Calculations on TmFeO3 [Pnma] with DFT (PBE) (remark: of the electrons alone, at long wavelengths) yield a refractive index (RI) of 3.48 and a birefringence δ of 0.243.
With B3LYP, we obtain for cyanospinel K2Hg(CN)4 a cell length a of 13.055 Å. Measurements on K2Hg(CN)4 (Fd-3m) find a = 12.79 Å (H1_1 (spinel type), diffraction).
Calculations on B11 TiAg [P4/nmm, No. 129] with SCAN yield an average volume per atom of 16.9 Å3/atom. Measurements on TiAg (P4/mmm) find a volume of 17.17 Å³/atom (diffraction).
Calculations on CuCrO2 [R-3m, No. 166] with hybrid DFT (HSE06) yield a bulk modulus B_0 of 172 GPa. As measured, it has a bulk modulus of 156 GPa (delafossite, powder, 298 K, 3rd-order Birch-Murnaghan fit, high-pressure XRD).
With PBE+D3, we obtain for LuPd3 [Pm-3m] an average volume per atom of 16.4 Å3/atom. When it is measured, the volume is 16.35 Å³/atom (diffraction).
Calculations on LuN [Fm-3m] with rev-vdW-DF2 yield an average volume per atom of 13.3 Å3/atom. Experimentally, LuN (Fm-3m) has a volume of 13.53 Å³/atom (diffraction).
Calculations on kesterite Cu2ZnGeSe4 with HSE06+D3 yield a computed E_gap of 1.31 eV. Experimentally, it has a band gap of 1.38 eV (powder, diffuse reflectance).
Calculations on SrAl2O4 [P21, No. 4] with r2SCAN+D3 yield a computed direct band gap of 5.07 eV. In experiments on SrAl2O4 (P21), the band gap is 6.5 eV.
With B3LYP, we obtain for MgFe2O4 [Imma] (remark: in the model cell's axes, which needn't be the real crystal's) an elastic stiffness constant C11 of 302 GPa, an elastic stiffness constant C12 of 95.3 GPa, an elastic stiffness constant C13 of 129 GPa, an elastic stiffness constant C33 of 264 GPa, an elastic stiffness constant C44 of 102 GPa and an elastic stiffness constant C66 of 64.5 GPa.
With r2SCAN+D4, we obtain for cubic NbC a sound velocity, longitudinal of 8.83 km s⁻¹, a shear sound velocity of 5.29 km s⁻¹ and a T_D of 776 K. When it is measured, the Debye temperature is 761 K (NaCl type, calorimetric).
Calculations on Ba2In2Se5 [Pbca] (on the r2SCAN+rVV10 structure) with B3LYP yield a computed direct band gap of 2.70 eV.
With r2SCAN+D4, we obtain for SnGeS3 [P21/c, No. 14] a ΔE_f of -0.46 eV atom⁻¹.
With LAK, we obtain for NaSb [P21/c, No. 14] a ΔE_f of -0.40 eV atom⁻¹. Measurements on it find a formation enthalpy of -66.11 kJ/mol (selected value of Hultgren et al.).
Calculations on gamma′-Ni3Al with AM05 yield a sound velocity, longitudinal of 6.59 km s⁻¹, a shear sound velocity of 3.55 km s⁻¹ and a T_D of 522 K. Experiment gives Ni3Al (Pm-3m) a Debye temperature of 462 K (from elastic constants, from measured elastic constants).
Calculations on half-Heusler TiPtSn with MACE-MPA-0 (a learned potential that was trained on PBE), at its own relaxed structure and not DFT's yield an average volume per atom of 20.1 Å3/atom. In the lab, it shows a volume of 19.48 Å³/atom (diffraction).
Calculations on Ba3ZnSb2O9 [P63/mmc] with DFT (r2SCAN) yield a cell length a of 5.865 Å and a lattice parameter c of 14.493 Å. Measurements on it find a = 5.854, c = 14.45 Å (diffraction).
Calculations on Mo2BC [Cmcm, No. 63] with r2SCAN0 yield a cell length a of 3.072 Å, a length of lattice vector b of 17.286 Å and a lattice parameter c of 3.041 Å.
Calculations on Li2SiO3 [Cmc21, No. 36] (using the r²SCAN-relaxed structure) with DD-RSH-CAM yield a computed E_gap of 9.85 eV.
With B3LYP, we obtain for LaNi12B6 [Cmc21, No. 36] a magnetic moment per atom of 0.00 μB/atom.
With rVV10, we obtain for AsI3 [R-3, No. 148] (remark: it relaxed far from the starting structure) a ΔE_f of -0.19 eV atom⁻¹. In the lab, it shows a formation enthalpy of -58.2 kJ/mol (D0_5, trigonal, 298 K).
With optB88-vdW, we obtain for hexagonal MnPtGa [P63/mmc] (remark: in its own antiferromagnetic order) a magnetic moment per atom of 0.00 μB/atom. As measured, it has a saturation moment per atom of 1.05 μB (Ni2In type, powder, magnetometry).
Calculations on Tl-2212 (Tl2Ba2CaCu2O8) with HSE06+D3 yield a cell length a of 3.825 Å and a lattice parameter c of 29.489 Å. As measured, Tl2Ba2CaCu2O8 (I4/mmm) has a = 3.855, b = 3.855, c = 29.318 Å.
With vdW-DF-cx, we obtain for beta-FeB [Pnma, No. 62] a ΔE_f of -0.42 eV atom⁻¹. As measured, it has a formation enthalpy of -71.2 kJ/mol (powder, 298 K).
Calculations on GdAlO3 perovskite [Pnma] with RPBE yield an average volume per atom of 10.9 Å3/atom. In experiments on it, the volume is 10.38 Å³/atom (295 K, diffraction).
With r2SCAN+D3, we obtain for LuNiC2 [Amm2, No. 38] a sound velocity, longitudinal of 5.94 km s⁻¹, a shear sound velocity of 3.46 km s⁻¹ and a T_D of 505 K. In experiments on LuNiC2 (monoclinic CDW superstructure, Cm), the Debye temperature is 500 K (single crystal, calorimetric, low temperature specific heat).
Calculations on C14 ScMn2 [P63/mmc] with rev-vdW-DF2 yield a cell length a of 4.839 Å and a lattice parameter c of 8.071 Å. In the lab, it shows a = 5.033, c = 8.278 Å (MgZn2 type (C14)).
Calculations on hexagonal VB2 with BLYP yield an elastic stiffness constant C33 of 435 GPa, an elastic stiffness constant C44 of 184 GPa and an elastic stiffness constant C66 of 259 GPa.
With AM05, we obtain for Ba2ZnWO6 [Fm-3m, No. 225] a cell length a of 8.098 Å. Measurements on it find a = 8.118 Å (diffraction).
With B3LYP, we obtain for beta-AgI a bulk modulus B_0 of 22 GPa. In the lab, AgI (P63mc) shows a bulk modulus of 24 GPa (β).
With PET-OMAD, Reuss's bound at 300 K, on a structure that the potential relaxed and DFT didn't, we obtain for α-Ti [P63/mmc, No. 194] a bulk modulus B_0 of 99 GPa. When it is measured, the bulk modulus is 107.7 GPa (293 K).
Calculations on huntite-type GdFe3(BO3)4 with B3LYP, Reuss's bound, as under hydrostatic pressure yield a bulk modulus B_0 of 164 GPa.
With BLYP, we obtain for V2GeC [P63/mmc, No. 194] an elastic stiffness constant C33 of 237 GPa, an elastic stiffness constant C44 of 114 GPa and an elastic stiffness constant C66 of 74.5 GPa.